At the r2SCAN level, Al2Tl2SSe3 in P3m1 (-2% biaxial strain in the (0001) plane) (remark: without LO-TO splitting) shows a highest optical phonon frequency at Γ of 408 cm⁻¹.
At the r2SCAN level, Ga3AlPN3 in No. 6 (+1.6% uniaxial strain along [100], other dimensions held) (remark: without LO-TO splitting) shows a highest optical phonon frequency at Γ of 622 cm⁻¹.
At the PET-OMat-S+D3(BJ) (machine-learned potential) level, Ba2TcH7 in No. 8 (remark: without LO-TO splitting) shows a highest optical phonon frequency at Γ of 1976 cm⁻¹.
At the r2SCAN level, AgIn5Te8 in P-42m (remark: without LO-TO splitting) shows a highest optical phonon frequency at Γ of 188 cm⁻¹.
According to PET-OMAD-S (machine-learned potential), Ge13C in I-4m2 (+1% biaxial strain in the (001) plane) (remark: without LO-TO splitting) has a highest optical phonon frequency at Γ of 460 cm⁻¹.
According to r2SCAN, CsOsF6 in R-3m (on the lattice of FrOsF6) (remark: without LO-TO splitting) has a highest optical phonon frequency at Γ of 672 cm⁻¹.
According to PBEsol, A15 Ta3Au in No. 223 (+1% biaxial strain in the (001) plane, other dimensions held) (remark: without LO-TO splitting) has a highest optical phonon frequency at Γ of 206 cm⁻¹.
At the HSE06+D3 level, α-oxygen in No. 12 (at 6 GPa) (remark: without LO-TO splitting) shows a highest optical phonon frequency at Γ of 1756 cm⁻¹.
According to PET-MAD-S 1.6 (machine-learned potential), V2Al in No. 139 (remark: without LO-TO splitting) has a highest optical phonon frequency at Γ of 341 cm⁻¹.
At the optPBE-vdW level, B2 CoHf (on the lattice of CoIn) (remark: without LO-TO splitting) shows a highest optical phonon frequency at Γ of 174 cm⁻¹.
According to SevenNet-l3i5 (machine-learned potential), RhCuTe4 in No. 10 (+1.6% uniaxial strain along [100], other dimensions held) (remark: without LO-TO splitting) has a highest optical phonon frequency at Γ of 187 cm⁻¹.
At the PBEsol level, rock-salt TlBr in Fm-3m (remark: without LO-TO splitting) shows a highest optical phonon frequency at Γ of 59 cm⁻¹. In experiments on TlBr (Pm-3m), the zone-centre TO phonon is 43 cm⁻¹ (infrared reflectivity oscillator fit).
According to PBEsol, Sc2Mn2CoNi3 in No. 69 (remark: doubtful: it relaxed to a cell whose proportions differ from the given one's by over 8%; without LO-TO splitting) has a highest optical phonon frequency at Γ of 294 cm⁻¹.
At the r2SCAN level, TaMo5 in No. 65 (at 15 GPa) (remark: without LO-TO splitting) shows a highest optical phonon frequency at Γ of 294 cm⁻¹.
According to PBEsol, K2NaRhI4Br2 in No. 12 (remark: without LO-TO splitting) has a highest optical phonon frequency at Γ of 247 cm⁻¹.
According to vdW-DF, TeSe2 in No. 5 (remark: without LO-TO splitting) has a highest optical phonon frequency at Γ of 187 cm⁻¹.
At the r2SCAN level, CuHf2As3 in No. 115 (remark: without LO-TO splitting) shows a highest optical phonon frequency at Γ of 218 cm⁻¹.
At the HSE06 level, Cs3Au2Cl in No. 71 (remark: without LO-TO splitting) shows a highest optical phonon frequency at Γ of 101 cm⁻¹.
According to PBEsol, Au2CdSiS4 in No. 31 (on the lattice of Au2ZnSiS4) (remark: without LO-TO splitting) has a highest optical phonon frequency at Γ of 523 cm⁻¹.
According to r2SCAN, Y3Au2In in No. 123 (remark: without LO-TO splitting) has a highest optical phonon frequency at Γ of 168 cm⁻¹.
According to PBEsol, KSeO2H in No. 11 (on the lattice of KSeO2F) (remark: without LO-TO splitting) has a highest optical phonon frequency at Γ of 1847 cm⁻¹.
According to PBEsol, MgLa2SnO6 in No. 148 (+2.4% uniaxial strain along [0001]) (remark: without LO-TO splitting) has a highest optical phonon frequency at Γ of 654 cm⁻¹. Experimentally, unstrained MgLa2SnO6 (P21/c) has a highest zone-centre phonon of 668.6 cm⁻¹ (powder, Raman).
According to PET-OMat-S (machine-learned potential), MnCoTe in No. 216 (-3% uniaxial strain along [111]) (remark: without LO-TO splitting) has a highest optical phonon frequency at Γ of 249 cm⁻¹.
According to PBEsol, Cs4BeBi2 in No. 166 (remark: without LO-TO splitting) has a highest optical phonon frequency at Γ of 649 cm⁻¹.
According to PBEsol, BaPbWO6 in P312 (at 2 GPa) (remark: without LO-TO splitting) has a highest optical phonon frequency at Γ of 758 cm⁻¹.
According to PBEsol, Ti2TaIn in No. 123 (remark: without LO-TO splitting) has a highest optical phonon frequency at Γ of 254 cm⁻¹.
At the PET-OMat-S (machine-learned potential) level, cesium hexachloroplutonate(IV) in No. 164 (remark: without LO-TO splitting) shows a highest optical phonon frequency at Γ of 280 cm⁻¹.
At the r2SCAN+D3(BJ) level, CN6O in No. 62 (at 2 GPa) (remark: without LO-TO splitting) shows a highest optical phonon frequency at Γ of 2294 cm⁻¹.
According to HSE06, Ga2C in No. 194 (remark: without LO-TO splitting) has a highest optical phonon frequency at Γ of 568 cm⁻¹.
According to r2SCAN, ordered Ge0.875Sn0.125 in No. 8 (remark: without LO-TO splitting) has a highest optical phonon frequency at Γ of 286 cm⁻¹. As measured, Ge0.875Sn0.125 (alloy, diamond cubic, biaxially strained, Fd-3m) has a highest zone-centre phonon of 291.1 cm⁻¹ (film, 300 K, Raman spectroscopy).
At the r2SCAN level, SnSi6C in Pm (-2.25% biaxial strain in the (100) plane) (remark: without LO-TO splitting) shows a highest optical phonon frequency at Γ of 754 cm⁻¹.
At the PBEsol level, RbMgAuSe2 in No. 67 (remark: without LO-TO splitting) shows a highest optical phonon frequency at Γ of 326 cm⁻¹.